PBEsol predicts that Sc2OSSe(11-20) surface (P63mc) (5.3 Å film) has an ionisation energy of 5.11 eV.
PBEsol predicts that AlGaIn2O6 (Cm) has a lattice parameter b of 3.166 Å and a lattice parameter c of 5.975 Å.
PBE gives 4H-Ge(0001) surface (6.6 Å film, hydrogen-capped) an electron affinity χ of 4.10 eV.
MACE-MPA-0 (machine-learned potential) gives hcp Ti(11-20) surface (8.7 Å film) a surface energy of 1.88 J/m2. Measurements on Ti (P63/mmc) find a mean surface energy of 1.7 J/m².
LDA gives As substituting for S in galena (PbS) (Fm-3m) (1 in 16) (remark: doubtful: it includes the strain energy of another functional's geometry) an energy of substitution of 1.68 eV.
LDA predicts that a neutral phosphorus-on-chlorine antisite (P_Cl) in Ba2PCl (R-3m) (28-atom cell) (remark: doubtful) has a largest single-site spin moment (m_max) of 0.206 Bohr magnetons.
r2SCAN+SOC gives sulfur incorporated on the bromine sublattice (S_Br) in a sheet of CuCa2O2Br2 (1 in 8) a mean density of states in a window of roughly ±0.4 eV centred on E_F of 0.164 states/eV per atom.
r2SCAN predicts that the (11-20) surface of Pb4SnTe5 (R-3m) (4.5 Å film) has an average nearest-neighbour interatomic distance of 3.016 Å, a geometric slab thickness excluding atomic radii of 2.402 Å and a minimum atomic pair distance r_min of 2.943 Å.
PET-OMat-S (machine-learned potential) predicts that MoNbO4 (P21/c) has an average volume per atom of 11.4 Å^3/atom.
HSE03 predicts that nitrogen incorporated on the oxygen sublattice (N_O) (site 1 of 2) in TiO2 (Imma) (under +3% of biaxial strain in the (100) plane, 5% N) has a calculated HOMO-LUMO gap of 1.994 eV, a net spin magnetic moment per cell of 1 Bohr magnetons and a largest single-site spin moment (m_max) of 0.599 Bohr magnetons.
PBE predicts that Heusler Ni2MnGe(1 1 0) surface (Fm-3m) (6.2 Å film) has a total magnetic moment per atom of 1.10 μB/atom.
PBE predicts that Cd2SeTe(11-20) surface (P3m1) (8.9 Å film) has an electron affinity χ of 3.99 eV.
PBEsol predicts that BiSc2Li4SbS8 (P-1) has an electron effective mass of 0.83 m_0.
LDA gives Co2MoVSi2(1 0 0) surface (Pmn21) (3.5 Å film) a vacuum work function of 4.92 eV.
PBE gives a neutral vacancy on the indium sublattice (V_In) (site 1 of 5) in In5As3Sb2 (Cm) (30-atom cell, from the pure elements) (remark: doubtful: it includes the strain energy of another functional's geometry) an E_form of 1.36 eV.
PBEsol predicts that Sn5Li2(1 0 0) surface (P4/mbm) (10.2 Å film) has a mean density of states in a window of roughly ±0.2 eV centred on E_F of 0.431 states/eV per atom.
LDA gives TiNbPb2O6 (P4/mmm) a lattice constant a of 3.951 Å and a lattice parameter c of 7.884 Å.
RPBE predicts that Ta2AsP(0 1 0) surface (Imm2) (8.5 Å film) (remark: doubtful: it includes the strain energy of another functional's geometry) has a surface energy of 2.36 J/m2.
vdW-DF-cx predicts that nitrogen incorporated on the oxygen sublattice (N_O) (next to 2 Si and 1 Ti) in TiSiO4 (P2/c) (4.17% N) has a net spin magnetic moment per cell of 1 Bohr magnetons and a largest single-site spin moment (m_max) of 0.660 Bohr magnetons.
r2SCAN+D3(BJ) predicts that a 2D form of β-GaSe (4 layers) has an ionisation energy of 5.49 eV. In experiments on GaSe (P-6m2), the ionisation energy is 5.4 eV (ultraviolet photoemission in ultrahigh vacuum).
SevenNet-l3i5 (machine-learned potential) gives a neutral germanium-on-silicon antisite (Ge_Si) (next to 1 C) in Si3CGe2 (P3m1) (24-atom cell, from the pure elements) an E_form of 0.40 eV.
HSE06@PBE gives Cd2MgS2Se(11-20) surface (P3m1) (6.3 Å film) an electron affinity χ of 3.73 eV.
MACE-MPA-0 (machine-learned potential) predicts that a neutral vacancy on the sodium sublattice (V_Na) (6-fold site) in Na2SO4-III (28-atom cell, from the pure elements) has an E_form of 4.13 eV.
LDA predicts that Si2GeO6 (C2) has an average volume per atom of 11.8 Å^3/atom.